Computed values

HSEsol predicts that the (11-20) surface of Cd2SeTe (P3m1) (11.0 Å film) has a calculated smallest direct gap of 2.104 eV. HSE06@PBE predicts that an atomically thin sheet of GeS₂Se₂Sn (Pm, #6) (2 layers thick) has a calculated smallest direct gap of 0.917 eV. HSE06@PBE gives an atomically thin sheet of BN (P6̄m2, #187) (3 layers thick) a calculated smallest direct gap of 5.933 eV. In the lab, BN (hexagonal (layered), P63/mmc) shows a smallest direct gap of 6.42 eV (film, 300 K, photocurrent excitation spectroscopy). HSE06@PBE predicts that a sheet of MoO3-II (P21/m) (1 layer) has a calculated smallest direct gap of 4.152 eV. Experiment gives MoO3 (orthorhombic alpha-MoO3, Pnma) a smallest direct gap of 3.2 eV (nanostructure, diffuse reflectance spectroscopy). AM05 gives GeSi₂ (C2/c, #15) a calculated smallest direct gap of 0.441 eV. PBE0@PBE gives the (0 0 1) surface of GeO₄Si (P2₁, #4) (7.1-Å-thick slab) a calculated smallest direct gap of 5.375 eV. r²SCAN+rVV10 predicts that an atomically thin sheet of MoS₃Se₃W₂ (Cm, #8) (1-layer-thick film) has a calculated smallest direct gap of 1.815 eV. DFT-HSE06 gives the (0 0 1) surface of B1 PbS (8.9-Å-thick slab) a calculated smallest direct gap of 1.428 eV. As measured, bulk PbS (rocksalt, Fm-3m) has a smallest direct gap of 0.41 eV (300 K, direct).